Computed values

Ag11CuSn4 (space group Pm, No. 6), under biaxial strain of -3% in the (001) plane by PBE -> lattice constant a 5.061 Å, lattice constant b 4.651 Å, unit-cell parameter c 12.77 Å, ρ_calc 9.525 g/cm^3, mean NN distance 2.899 Å, distance from silver to the closest atom in its first coordination shell 2.847 Å
MgCdBr4, 2D form by PBEsol -> lattice constant a 3.890 Å, lattice constant b 6.758 Å, mean NN distance 2.694 Å, height difference Δz between the highest and lowest atoms 3.099 Å
bcc Mo by PBE -> lattice constant a 3.159 Å, ρ_calc 10.11 g/cm^3, mean NN distance 2.736 Å; vs experiment: a = 3.14 Å (bcc, 298 K), density 10.2 g/cm³ (cubic)
Ti3Pd3GeSi2 (space group P-62m, No. 189), under biaxial strain of -1.2% in the (0001) plane by r2SCAN -> lattice constant a 6.372 Å, unit-cell parameter c 3.824 Å, ρ_calc 7.308 g/cm^3, mean NN distance 2.498 Å, distance from titanium to the closest atom in its first coordination shell 2.676 Å, largest Ti–ligand distance in the first coordination shell 3.306 Å
Zr (space group Fm-3m, No. 225) by PBE -> lattice constant a 4.528 Å, ρ_calc 6.526 g/cm^3, mean NN distance 3.202 Å; vs experiment: Zr (P63/mmc): density 6490 kg/m³ (343 K)
AsSb3 (space group Cm), -1% biaxial strain in the (100) plane by rVV10 -> lattice constant a 12.21 Å, lattice constant b 4.185 Å, unit-cell parameter c 4.817 Å, ρ_calc 5.945 g/cm^3, mean NN distance 2.776 Å, distance from arsenic to the closest atom in its first coordination shell 2.711 Å
Na (space group Im-3m), at 6 GPa by PBE -> lattice constant a 3.711 Å, ρ_calc 1.494 g/cm^3, mean NN distance 3.213 Å, distance from sodium to the closest atom in its first coordination shell 3.213 Å, largest Na–ligand distance in the first coordination shell 3.213 Å, ΔV/V0 -31.61 %; vs experiment: Na (bcc, Im-3m) at ambient pressure: density 0.9712 g/cm³ (293 K); Na (cI2, Im-3m) at ambient pressure: a = 4.291 Å
Sc2InAlN4 (space group R-3m, No. 166), under biaxial strain of +1.2% in the (0001) plane by PBEsol -> lattice constant a 3.182 Å, unit-cell parameter c 30.19 Å, ρ_calc 5.414 g/cm^3, mean NN distance 2.204 Å, distance from nitrogen to the closest atom in its first coordination shell 2.152 Å, largest N–ligand distance in the first coordination shell 2.298 Å
HfTiSn3S5Se5 (space group P3m1, No. 156), under biaxial strain of -2.25% in the (0001) plane by PBE+D3(BJ) -> lattice constant a 3.600 Å, unit-cell parameter c 29.80 Å, ρ_calc 5.648 g/cm^3, mean NN distance 2.581 Å, distance from selenium to the closest atom in its first coordination shell 2.659 Å, largest Se–ligand distance in the first coordination shell 2.672 Å
AlB3N4 (space group Pm, No. 6), [100] axis strained uniaxially by -2% by rev-vdW-DF2 -> lattice constant a 4.382 Å, lattice constant b 2.637 Å, unit-cell parameter c 5.206 Å, ρ_calc 3.201 g/cm^3, mean NN distance 1.541 Å, distance from aluminum to the closest atom in its first coordination shell 1.819 Å
Al2PBr (space group P-6m2, No. 187), under 4 GPa pressure by rev-vdW-DF2 -> lattice constant a 3.678 Å, unit-cell parameter c 15.93 Å, ρ_calc 2.933 g/cm^3, mean NN distance 2.408 Å, distance from bromine to the closest atom in its first coordination shell 2.398 Å, largest Br–ligand distance in the first coordination shell 2.398 Å
KHS (space group P2_1/m, No. 11) by PBEsol -> lattice constant a 4.272 Å, lattice constant b 4.868 Å, unit-cell parameter c 6.493 Å, ρ_calc 1.811 g/cm^3, mean NN distance 1.875 Å, ∠(a, c) of the conventional cell 101.5 °; vs experiment: a = 4.306, b = 4.91, c = 6.538 Å (4 K, neutron powder diffraction, on the paper's own axes); KHS (hexagonal, R-3m): density 1.69 g/cm³ (298 K)
V2W3C (space group P4_132, No. 213) by PBE -> lattice constant a 6.873 Å
Zr10AlPb6Sn (space group P-31m) by r2SCAN -> lattice constant a 8.879 Å, unit-cell parameter c 5.978 Å, ρ_calc 9.363 g/cm^3, mean NN distance 2.926 Å
K2Cr6O13 (space group C2/m, No. 12) by PBE+U -> lattice constant a 15.34 Å, lattice constant b 3.896 Å, unit-cell parameter c 8.949 Å, ∠(a, c) of the conventional cell 99.70 °
TaMo3S5Se3 (space group P3m1, No. 156), under biaxial strain of +3% in the (0001) plane by r²SCAN+D3(BJ) -> lattice constant a 3.356 Å, unit-cell parameter c 24.81 Å, ρ_calc 5.942 g/cm^3, mean NN distance 2.485 Å, distance from sulfur to the closest atom in its first coordination shell 2.438 Å, largest S–ligand distance in the first coordination shell 2.480 Å
Bi2PS3 (space group P-3m1), at 1 GPa by LDA -> lattice constant a 4.182 Å, unit-cell parameter c 8.285 Å, ρ_calc 7.214 g/cm^3, mean NN distance 2.748 Å, average distance from the P site to its 6 nearest neighbors 2.674 Å
MoReS4 (space group P-3m1, No. 164), under 6 GPa pressure by PBE+D3(BJ) -> lattice constant a 3.079 Å, unit-cell parameter c 22.88 Å, ρ_calc 7.257 g/cm^3, mean NN distance 2.380 Å
Li2IrIn (space group F-43m, No. 216), under 5 GPa pressure by r2SCAN -> lattice constant a 6.162 Å, ρ_calc 9.111 g/cm^3, mean NN distance 2.668 Å, average distance from the Ir site to its 8 nearest neighbors 2.668 Å
In5GaN6 (space group Cm, No. 8), [001] axis strained uniaxially by +1.6% by LDA -> lattice constant a 12.58 Å, lattice constant b 3.418 Å, unit-cell parameter c 8.305 Å, ρ_calc 7.016 g/cm^3, mean NN distance 2.066 Å, distance from nitrogen to the closest atom in its first coordination shell 1.955 Å
Ba2ZrNbO6 (space group P4/mmm), -3% uniaxial strain along [001] by PBE -> lattice constant a 4.201 Å, unit-cell parameter c 8.108 Å, ρ_calc 6.437 g/cm^3, mean NN distance 2.222 Å, distance from oxygen to the closest atom in its first coordination shell 1.981 Å, largest O–ligand distance in the first coordination shell 2.101 Å
CdCl2, 2D form by PBE -> lattice constant a 3.902 Å, mean NN distance 2.676 Å, height difference Δz between the highest and lowest atoms 2.889 Å
beta-Ge3N4 (space group P6_3/m, No. 176) by PBEsol -> lattice constant a 8.057 Å, unit-cell parameter c 3.085 Å, ρ_calc 5.246 g/cm^3, mean NN distance 1.837 Å; vs experiment: a = 8.032, c = 3.078 Å (β); Ge3N4 (phase not stated): density 5.25 g/cm³ (300 K)
Sc2Mn2Fe2O9 (space group P2_1/c, No. 14) by PBE+U -> lattice constant a 6.454 Å, lattice constant b 8.512 Å, unit-cell parameter c 6.588 Å, ∠(a, c) of the conventional cell 90.20 °